[SevenNet-0 (machine-learned potential)] B19 MoRh, (100) plane strained biaxially by +1%: cell volume per atom = 15.0 A^3/atom
[r2SCAN+D4] C2H4S2 in Pna21, at 1.5 GPa: cell volume per atom = 12.2 A^3/atom
[r2SCAN] KAgH3 in I4/mmm: cell volume per atom = 13.5 A^3/atom
[PBEsol] LaPtAs in I4_1md: cell volume per atom = 22.1 A^3/atom
[r2SCAN] rock-salt gallium phosphide: cell volume per atom = 16.7 A^3/atom [lab value: GaP (F-43m): volume 20.24 Å³/atom (diffraction)]
[PBEsol] Ba2Pd3O5 in Cmmm, P = 15 GPa: cell volume per atom = 13.6 A^3/atom
[HSE06] FeMnPtPd2Ni3 in Pm, P = 1.5 GPa (remark: doubtful: the cell isn't fully relaxed): cell volume per atom = 13.7 A^3/atom
[r2SCAN] NbIr in P2/m: cell volume per atom = 15.9 A^3/atom [lab value: NbIr (P4/mmm): volume 15.67 Å³/atom (diffraction)]